Benchmark for La2Fe2I (P63/mmc)

### Volume
| source | value | notes |
|---|---|---|
| PBE | 26.11 Å³/atom | calculated |
| r²SCAN+rVV10 | 26.63 Å³/atom | calculated |
| expt. | 26.19 Å³/atom | 293 K, diffraction |